Formula & Symmetry & System & experiment & Functional & Remark & Highest optical phonon frequency at Γ [cm^-1] \\
\hline
WHf$_3$C$_4$ & #221 & - & - & MACE-MPA-0 (machine-learned potential) & without LO-TO splitting & 612 \\
BP & #216 & at the lattice parameters of BAs & unstrained BP (zinc blende, F-43m): highest zone-centre phonon = 794 cm⁻¹ (300 K, Raman scattering) & PBE & without LO-TO splitting & 668 \\
NbTaC$_2$ & #123 & - & - & AM05 & without LO-TO splitting & 619 \\
NaGdO2 & I41/amd & - & - & MACE-MPA-0 (machine-learned potential) & without LO-TO splitting & 390 \\
wurtzite SiC & - & - & SiC (3-layer polytype, F-43m): highest zone-centre phonon = 795 cm⁻¹ (Raman) & RPBE & without LO-TO splitting & 803 \\
ScNaCs$_2$Br$_6$ & #225 & at the lattice parameters of Cs$_2$NaScI$_6$ & - & PBEsol & without LO-TO splitting & 213 \\
Mg2SnGeO6 & R3 & - & - & rigid-ion Morse (force field) & without LO-TO splitting & 847 \\
rock-salt YN & #225 & - & - & PBEsol & without LO-TO splitting & 193 \\
RuNb & #187 & at the lattice parameters of MoRu & - & MACE-MPA-0 (machine-learned potential) & without LO-TO splitting & 176 \\
B2NP & P-6m2 & - & - & vdW-DF & without LO-TO splitting & 1306 \\
Bi$_2$S$_3$ & - & 2D slab & - & WC & without LO-TO splitting & 263 \\
Ga$_2$InSb$_3$ & #119 & +2.4% (100) biaxial strain, out-of-plane dimension fixed & - & PET-OMAD-S+D3(BJ) (machine-learned potential) & without LO-TO splitting & 204 \\
Nb3CrN4 & C2/m & - & - & MACE-MPA-0 (machine-learned potential) & not the ground state; without LO-TO splitting & 486 \\
CuPt-ordered GaInAs$_2$ & - & +1.5% (0001) biaxial strain & - & PBE & without LO-TO splitting & 237 \\
TiO$_2$ & #154 & - & TiO2 (rutile, P42/mnm): highest zone-centre phonon = 826 cm⁻¹ (B2g, highest Raman-active mode) & PBE & without LO-TO splitting & 953 \\
BiSbSe$_3$ & - & 2D slab & - & PET-MAD-S 1.6 (machine-learned potential) & without LO-TO splitting & 201 \\
AgAsBr$_4$ & #12 & - & - & PBE+D3(BJ) & without LO-TO splitting & 215 \\
AlCuCo & #156 & - & - & EAM (force field) & doubtful: it relaxed to a cell whose proportions differ from the given one's by over 8%; without LO-TO splitting & 262 \\
Ni$_5$B & #139 & - & - & PET-OMat-S (machine-learned potential) & without LO-TO splitting & 677 \\
WS2 & - & sheet & - & PBE & without LO-TO splitting & 428 \\
Al$_2$CuAg & #164 & - & - & PET-OMAD-S (machine-learned potential) & without LO-TO splitting & 274 \\
Ge$_3$Si$_5$ & #156 & - & - & GFN1-xTB (tight binding) & without LO-TO splitting & 438 \\
hcp Re & P63/mmc & - & - & PBEsol & without LO-TO splitting & 117 \\
Hf$_2$ScKO$_6$ & #38 & - & - & MACE-MPA-0 (machine-learned potential) & without LO-TO splitting & 782 \\
ZrS2 & - & sheet & - & SevenNet-0+D3(BJ) (machine-learned potential) & without LO-TO splitting & 320 \\
CoAs6Te2 & P-62m & - & - & r2SCAN & without LO-TO splitting & 175 \\
hexagonal K$_3$Sb & - & under 1.5 GPa & - & r2SCAN & without LO-TO splitting & 153 \\
Cu$_3$CdS$_3$Se & #38 & - & - & PET-MAD-S 1.6 (machine-learned potential) & without LO-TO splitting & 315 \\
Al$_2$BiLa$_3$O$_9$ & #123 & - & - & PET-OMat-S (machine-learned potential) & without LO-TO splitting & 802 \\
CrCl$_3$ & #148 & at the lattice parameters of CrBr$_3$ & - & rVV10 & without LO-TO splitting & 323 \\
Sn$_2$Co$_3$Pd$_3$ & #166 & - & - & PET-OMat-S (machine-learned potential) & without LO-TO splitting & 210 \\
Al$_5$C$_3$P & #186 & - & - & PET-MAD-S 1.6 (machine-learned potential) & without LO-TO splitting & 880 \\